Simulation summary

GeSi3 [Imm2] was studied in SevenNet-0 (machine-learned potential) (remark: without LO-TO splitting), where its highest-frequency Γ mode without LO–TO splitting equals 392 1/cm. When Si0.75Ge0.25 (diamond-type random alloy, Fd-3m) is measured, the highest zone-centre phonon is 502 cm⁻¹ (film, 300 K, Raman scattering).